Computed values

With PET-OMat-S (machine-learned potential), we obtain for TiRuNiAl (F-43m) (lattice fixed to that of TiFeNiAl) (remark: without LO-TO splitting) an ω_max(Γ) of 356 cm⁻¹.

Calculations on Zn4RhCu (I4/mmm) with MACE-MPA-0 (machine-learned potential) yield a volume of 16.9 Å^3/atom.

Calculations on HgZn7S8 (P3m1) with r²SCAN+D4 (remark: doubtful: it includes the strain energy of another functional's geometry) yield a formation energy per atom of -0.91 eV per atom.

With DD-r²SCANH, we obtain for Rb2SnCl2I4 (C2/m) a calculated min. direct gap of 2.618 eV.

With PET-MAD-S 1.6 (machine-learned potential), we obtain for SrCaPtAu (F-43m) a lowest zone-centre optic mode frequency (negative when imaginary) of 53.43 cm⁻¹.

Calculations on Au2Ga (P6_3/mmc) with PET-OMat-S (machine-learned potential) yield a volume of 19.8 Å^3/atom. In the lab, Au2Ga (Cmc21) shows a volume of 16.81 Å³/atom (diffraction).

With BEEF-vdW, we obtain for Cd3Sc3Bi3SeS2 (Cm) a volume of 33.7 Å^3/atom.

Calculations on ordered TiS0.5Se1.5 (P-3m1) with r²SCAN+rVV10 yield a volume of 21.4 Å^3/atom.

With MACE-MPA-0+D3(BJ) (machine-learned potential), we obtain for Ca4N2ClI (P-6m2) (at 2 gigapascals) a volume of 19.7 Å^3/atom.

Calculations on Bi2S2Se (R-3m) (under uniaxial strain of +1.6% in the [1-100] direction) with rev-vdW-DF2 yield a lowest zone-centre optic mode frequency (negative when imaginary) of 44.79 cm⁻¹.

With SevenNet-l3i5 (machine-learned potential), we obtain for Ti6AlSb2 (P-62m) (remark: doubtful: it relaxed to a cell whose proportions differ from the given one's by over 8%) a volume of 18.2 Å^3/atom.

With optB88-vdW, we obtain for ZrCuGa2 (P4/nmm) a density of states within about 0.2 eV of the Fermi energy of 0.387 states/eV per atom.

Calculations on Mg2CdZnSe4 (Cm) with DFT-PBEsol yield a harmonic mean of the directional hole effective masses of 0.429 mₑ, a VRH shear modulus G of 16.76 GPa, a Young's modulus E in the Hill approximation of 45.39 GPa, a maximum phonon frequency at Γ (simulation cell) of 294.2 cm⁻¹, a Cd3ZnSe4–Mg3ZnSe4 mixing energy (Cm endmembers as reference) of 1.846 meV atom⁻¹ and a Poisson's ratio (Hill) of 0.354.

Calculations on Lu3Ag2Al (P-3m1) (lattice fixed to that of Y3Ag2Al) with DFT-HSE06 yield a density of states within about 0.2 eV of the Fermi energy of 0.567 states/eV per atom.

With optB86b-vdW, we obtain for Cu3Pd (R-3m) (remark: doubtful: it includes the strain energy of another functional's geometry) a formation energy per atom of -0.01 eV per atom.

With DFT-PBEsol, we obtain for In2SnPb (I-4m2) (+1% uniaxial strain along [010]) (remark: doubtful) an average vF of 9.769 10⁵ m/s.

Calculations on CsZnAs (P63/mmc) with PET-OMAD-S (machine-learned potential) yield a bulk modulus B0 of 32 GPa.

Calculations on Sc2GaN3 (P3m1) with DFT-r2SCAN yield a volume of 13.4 Å^3/atom.

Calculations on CuSnAsSe (R3m) (lattice fixed to that of CuGeAsSe) with DFT-r2SCAN yield a density of states within about 0.2 eV of the Fermi energy of 0.047 states/eV per atom.

Calculations on Ir4Sb4TeSe3 (R3) with PET-OMat-S (machine-learned potential) yield a volume of 21.1 Å^3/atom.

With r²SCAN+D3(BJ), we obtain for HfZr2S2Se2Te2 (Cm) a mean Hf–neighbor distance (6 nearest neighbors) of 2.648 Å and a mean Zr–neighbor distance (6 nearest neighbors) of 2.744 Å.

With PBEsol+DMFT, we obtain for Hf2NbAlC4 (Pmmm) a long-time d-shell moment in the paramagnet (maximum over sites) of 0.078 μ_B, a largest instantaneous d-shell magnetic moment of 1.629 μ_B and a quasiparticle mass enhancement 1/Z of 1.012.

With r²SCAN+rVV10, we obtain for ordered Mg0.4Cd0.6Se (I-4m2) (under biaxial strain of +0.5% in the (001) plane) a calculated min. direct gap of 1.787 eV.

Calculations on V2FePd5 (I4/mmm) with PBEsol+SOC yield a magnetic moment per atom of 0.47 μB/atom.